At the PBEsol level, ZrHfNbN$_{3}$ in P3m1, trigonal shows a calculated band gap E$_{g}$ of 0.00 eV.

At the WC level, ordered Hf$_{0.2}$Zr$_{0.8}$ in Immm, orthorhombic (+2% biaxial strain parallel to (010)) shows a calculated band gap E$_{g}$ of 0.00 eV.

At the TASK level, Ga$_{2}$Al$_{2}$BAs$_{5}$ in R3m, rhombohedral shows a calculated band gap E$_{g}$ of 0.67 eV.

According to PBEsol, zinc-blende beryllium sulfide (-2% [001] uniaxial strain) has a calculated band gap E$_{g}$ of 2.67 eV. Measurements on unstrained BeS (F-43m) find a band gap of 5.5 eV.

At the HSE06 level, diamond cubic silicon in Fd$\bar{3}$m, cubic shows a calculated band gap E$_{g}$ of 1.18 eV. Measurements on Si (Fd-3m) find a band gap of 1.12 eV (adamantine, 300 K).

According to HISS, GaAl$_{5}$P$_{5}$As in Cm, monoclinic (biaxially strained by +2% in the (001) plane, cell otherwise fixed) has a calculated band gap E$_{g}$ of 2.50 eV.

According to r2SCAN0, ordered GeS$_{0.5}$Te$_{0.5}$ in R3m, rhombohedral has a calculated band gap E$_{g}$ of 1.49 eV.

According to PBEsol, ordered Ge$_{0.125}$Si$_{0.875}$ in P3m1, trigonal (-1.5% biaxial strain parallel to (10$\bar{1}$0)) has a calculated band gap E$_{g}$ of 0.00 eV.

According to HSE06, MgTiAuCu in F$\bar{4}$3m, cubic has a calculated band gap E$_{g}$ of 0.00 eV.

According to HSE06, Ba$_{2}$CrNbSO$_{5}$ in I4mm, tetragonal (remark: not the ground state) has a calculated band gap E$_{g}$ of 2.41 eV.

At the HSE03 level, LiNbOsPb in F$\bar{4}$3m, cubic shows a calculated band gap E$_{g}$ of 0.87 eV.

At the HSE06 level, scandium niobate (ScNbO$_{4}$) in Cmc2$_{1}$, orthorhombic (+1.6% biaxial strain parallel to (001)) shows a calculated band gap E$_{g}$ of 4.41 eV. When ScNbO4 (P2/c) is measured, the optical gap is 4.8 eV (from a fit with excitons, not a Tauc plot, at room temperature, by diffuse reflectance, on a powder).

According to HSE06, MnFe$_{2}$Ru in I4/mmm, tetragonal has a calculated band gap E$_{g}$ of 0.00 eV.

At the RS-DDH level, Sr2LaTaO6 in C2/m shows a calculated band gap E$_{g}$ of 5.85 eV.

At the HSE06 level, HfInSe$_{2}$ in R$\bar{3}$m, rhombohedral shows a calculated band gap E$_{g}$ of 0.00 eV.

At the HSE06 level, Ba2YTaO6 in I4/m shows a calculated band gap E$_{g}$ of 5.11 eV. In the lab, Ba2YTaO6 (Fm-3m) shows a band gap of 4.6 eV (powder, diffuse reflectance).